## zinc-blende CuI
B3LYP results
electronic contribution to the dielectric constant: 4.80
experimental value: electronic permittivity = 4.84

## AlSmO3 perovskite
revPBE results
electronic contribution to the dielectric constant: 4.34

## orthorhombic indium bromide (InBr) in Cmcm, at the r2SCAN+rVV10 geometry
DFT-HSE06 results
remark: on the structure from r²SCAN+rVV10
electronic contribution to the dielectric constant: 7.14
experimental value: electronic permittivity = 6.5

## CdO in Fm-3m
DFT-HSE06 results
electronic contribution to the dielectric constant: 5.20
experimental value: electronic permittivity = 5.4

## tetragonal TiLi2GeO5 in P4/nmm
DFT-r2SCAN results
remark: on the structure from r²SCAN
electronic contribution to the dielectric constant: 3.50

## α-Cr2O3
BLYP results
electronic contribution to the dielectric constant: 9.43
experimental value: electronic permittivity = 6.5 (from n squared)

## rock-salt PbTe in Fm-3m
r2SCAN+D3 results
electronic contribution to the dielectric constant: 23.4
experimental value: electronic permittivity = 32.8 (NaCl type, 300 K)

## tetragonal Bi2O2Se in I4/mmm
r2SCAN0 results
electronic contribution to the dielectric constant: 9.51
experimental value: electronic permittivity = 13.3 (single crystal, in the basal plane, infrared reflectivity fit)